Calculated properties

AM05 predicts that AlCl3 (R-3c, rhombohedral) has a cell volume per atom of 20.5 Å³ per atom. In the lab, AlCl3 (C2/m) shows a volume of 22.09 Å³/atom (diffraction).

GGA-PBE gives WO3 (Pm-3m) a cell volume per atom of 14.0 Å³ per atom. In experiments on WO3 (P21/c), the volume is 13.24 Å³/atom (diffraction).

GGA-PBEsol gives In4Ga2As3Sb3 (Amm2, orthorhombic) a cell volume per atom of 23.9 Å³ per atom.

PET-OMAD-S+D3(BJ) (machine-learned potential) predicts that ordered Ga0.75Al0.25N (P3m1, trigonal) has a cell volume per atom of 11.0 Å³ per atom.

PET-MAD-S 1.6 (machine-learned potential) predicts that ordered Sn0.125Ge0.875 (Cm, monoclinic) has a cell volume per atom of 24.5 Å³ per atom.

LDA predicts that ordered AlP0.5As0.5 (R3m, rhombohedral) has a cell volume per atom of 21.2 Å³ per atom.

GGA-PBE predicts that GaAl3AsSb3 (R3m, rhombohedral) has a cell volume per atom of 28.5 Å³ per atom.

PET-OMat-S (machine-learned potential) predicts that CoNiSi2 (Pmn21) (-1% biaxial strain in the (100) plane) has a cell volume per atom of 11.9 Å³ per atom.

PET-MAD-S 1.6 (machine-learned potential) gives SrPbTi2O6 (P4/mmm) a cell volume per atom of 12.0 Å³ per atom.

LDA gives 2H-GaSb a cell volume per atom of 27.8 Å³ per atom.

GFN1-xTB (tight binding) gives ordered Ge0.25Si0.75 (R3m, rhombohedral) (ε_biax = +1.5% in the (0001) plane) a cell volume per atom of 23.0 Å³ per atom.

MACE-MPA-0 (machine-learned potential) predicts that HfV2H4 (I41/a) (-1% biaxial strain in the (100) plane) has a cell volume per atom of 8.2 Å³ per atom.